1. 1T-platinum diselenide (P-3m1), free-standing 2D crystal, 2-layer: r2SCAN+D3(BJ) E_vac − E_VBM 5.26 eV
2. TaSbNbVO10 (Pm): SCAN conduction-band effective mass 1.51 m_e
3. orthorhombic ordered Mg0.8Zn0.2O (Immm): GGA-PBEsol mean atomic volume 9.4 Å3/atom
4. orthorhombic LaTiSi2 (Pmn21), (100) face, 5.6-Å-thick slab: GGA-PBEsol average nearest-neighbor distance ⟨dNN⟩ 2.604 Å, distance between the top and bottom atomic planes of the slab 4.333 Å, minimum distance between any two atoms 2.395 Å
5. orthorhombic TiMo (Cmmm), (010) face, 18.4-Å-thick slab: r2SCAN meta-GGA work function 4.78 eV
6. Al2PAs (Cm), Ge substituting for As (site 2 of 2), 1 in 12: PBE+D3(BJ) (remark: doubtful: it includes the strain energy of another functional's geometry) ΔE_sub 2.00 eV
7. B1 lithium hydride, (001) face, 16.1-Å-thick slab: RPBE E_vac − E_VBM 4.10 eV
8. monoclinic BaPbF2ClI (Pm): PBE+D3(BJ) mean atomic volume 25.4 Å3/atom
9. ScAlN2 (R-3m), (10-10) surface, 5.3 Å film: GGA-PBEsol (remark: doubtful: it includes the strain energy of another functional's geometry) E_surf 3.29 J m-2
10. AlGaP2O8 (C2): GGA-PBEsol compression modulus 14 GPa [observed: Al0.5Ga0.5PO4 (alloy, C2221): bulk modulus 19 GPa (synchrotron X-ray diffraction in a diamond anvil cell)]
11. monoclinic NaOH (P21/m), under +0.75% of biaxial strain in the (010) plane: HSE06@PBE calculated widest band gap in the vicinity of the Fermi level 4.791 eV, calculated energy gap between occupied and unoccupied states 4.791 eV
12. rhombohedral graphite (carbon), free-standing 2D crystal, 2-layer: DFT-LDA cleavage energy Ecl 0.17 J m-2
13. Cd3SSeTe (Imm2), (100) surface, 8.9 Å film: GGA-PBE E_surf 0.24 J m-2
14. NiAl (R-3m), (10-10) surface, 6.2 Å film: GGA-PBEsol DOS within ~0.2 eV of EF 0.620 states/eV per atom
15. YIr2Si2 (I4/mmm), (100) surface, 6.0 Å film: DFT-LDA work function 4.70 eV
16. tetragonal AuTl2 (I4/mcm), (101) face, 8.9-Å-thick slab: GGA-PBEsol E_surf 0.44 J m-2